* ordered CdS0.25Se0.75 (space group R3m), +2% biaxial (0001) strain at constant perpendicular cell length: HISS calculated smallest direct gap 1.888 eV, E_strain 8.627 meV atom⁻¹, average in-plane normal stress (+ tensile, − compressive) 2.404 GPa
* S4SeSn (space group P2/m), at a pressure of 2 GPa: optB88-vdW calculated smallest direct gap 1.292 eV
* wolframite InO4Ta (space group P2/c), strained +4.5% in shear between [100] and [010]: MS0 calculated smallest direct gap 4.271 eV
* Mg2Pb3S4Se (space group R3m): r2SCAN calculated smallest direct gap 1.558 eV
* InS3Sc (space group P21/m): LDA calculated smallest direct gap 1.664 eV
* 3R-Se2W, +0.5% biaxial strain parallel to (0001): RS-DDH calculated smallest direct gap 1.937 eV; vs experiment: unstrained Se2W (2H, P63/mmc): smallest direct gap 1.71 eV (77 K, A exciton transition energy, exciton binding not added)
* ordered InP0.4As0.6 (space group Cm): r2SCAN0 calculated smallest direct gap 1.666 eV; vs experiment: InP0.4As0.6 (alloy, F-43m): band gap 0.79 eV (film, 77 K, photoluminescence)
* GaAl3N4 (space group P3m1), +0.75% uniaxial strain along [0001]: HSE06 calculated smallest direct gap 4.642 eV; vs experiment: Al0.75Ga0.25N (alloy, wurtzite, P63mc): band gap 5.25 eV (film, 300 K, deep-UV photoluminescence)
* CaGa2N4Zn2 (space group Cm): GW (G0W0@r2SCAN) calculated smallest direct gap 2.138 eV
* GaNaSe2 (space group R-3m): HSE03 calculated smallest direct gap 1.526 eV
* Cd2P4SiSn (space group I-4), +2.4% biaxial strain parallel to (110): HSE06 calculated smallest direct gap 1.665 eV
* Bi2OS2 (space group P4/nmm), strained +4.5% in shear between [001] and [100]: HSE06+D3 calculated smallest direct gap 1.151 eV, E_strain 1.604 meV atom⁻¹, σ_shear 0.588 GPa; vs experiment: unstrained Bi2OS2 (tetragonal layered, CeOBiS2 type, P4/nmm): band gap 0.99 eV (powder, diffuse reflectance)
* CGe (space group P-6m2), -3% biaxial strain parallel to (0001): PBEsol calculated smallest direct gap 1.968 eV
* α-GeTe, +1% biaxial (0001) strain at constant perpendicular cell length: HSE06 calculated smallest direct gap 1.110 eV
* CaMgSe2 (space group P4/mmm): MS2 calculated smallest direct gap 2.023 eV
* AsB4P2Sb (space group Amm2), at a pressure of 7.5 GPa: GFN1-xTB (tight binding) calculated smallest direct gap 1.056 eV
* ZnCN2 (space group R-3m): PBEsol calculated smallest direct gap 3.283 eV
* BaMg2N2 (space group P-3m1): r2SCAN0 calculated smallest direct gap 3.223 eV
* Ba3LaO9Y3 (space group R3): HISS+SOC calculated smallest direct gap 5.697 eV
* MoO3 (space group P63), +2.4% biaxial strain in the (10-10) plane, other dimensions held: B1WC calculated smallest direct gap 3.859 eV; vs experiment: MoO3 (orthorhombic alpha-MoO3, Pnma): smallest direct gap 3.2 eV (nanostructure, diffuse reflectance spectroscopy)
* ordered Mg0.5Zn0.5O (space group I-42d): HSE06 calculated smallest direct gap 3.752 eV; vs experiment: Mg0.5Zn0.5O (alloy, P63mc): band gap 4.5 eV (film)
* ordered Sc0.25Al0.75N (space group Amm2): M06-HF calculated smallest direct gap 9.756 eV
* ordered Mg0.5Cd0.5S (space group Pmmn): HSE06 calculated smallest direct gap 2.597 eV
* Cs3F4Tl (space group R3m), -2% biaxial strain parallel to (0001): PBEsol calculated smallest direct gap 4.584 eV